Computed values

In experiments on unstrained AlPS4 (P222), the volume is 23.99 Å³/atom (diffraction). r²SCAN gives AlPS4 (aluminum thiophosphate) (No. 82) (biaxially strained by +1.5% in the (001) plane) a volume of 23 Å³ per atom. MACE-MPA-0+D3(BJ) (machine-learned potential) predicts that ordered In0.75Ga0.25Se (No. 160) (+0.8% [11-20] uniaxial strain) has a volume of 29 Å³ per atom. Measurements on AlN (P63mc) find a volume of 10.43 Å³/atom (diffraction). AFQMC gives B1 aluminum nitride a volume of 8 Å³ per atom. In the lab, InTaO4 (P2/c) shows a volume of 11.98 Å³/atom (diffraction). r2SCAN+SOC predicts that wolframite indium tantalate has a volume of 12 Å³ per atom. In experiments on unstrained InS (Pnnm), the volume is 23.29 Å³/atom (diffraction). rev-vdW-DF2 gives InS (R-3m) (-1% biaxial strain in the (0001) plane) a volume of 26 Å³ per atom. Experiment gives NbCo2 (Fd-3m) a volume of 12.95 Å³/atom (diffraction). PBEsol predicts that NbCo2 (No. 71) has a volume of 13 Å³ per atom. PET-OMAD-S (machine-learned potential) predicts that SnGe5 (P-4m2) has a volume of 25 Å³ per atom. PBEsol predicts that Hg2CuSbS4 (No. 121) has a volume of 24 Å³ per atom. PBEsol predicts that K2ThCu2S4 (No. 12) (P = 4.5 GPa) has a volume of 21 Å³ per atom. rev-vdW-DF2 gives ordered Zn0.5Cd0.25Hg0.25Se (No. 121) a volume of 27 Å³ per atom. PET-OMat-S (machine-learned potential) gives BeHg3S4 (I-42m) a volume of 23 Å³ per atom. Experimentally, unstrained RbNaS (P4/nmm) has a volume of 27.78 Å³/atom (diffraction). PET-MAD-S 1.6 (machine-learned potential) predicts that RbNaS (No. 129) (-1% [001] uniaxial strain) has a volume of 27 Å³ per atom.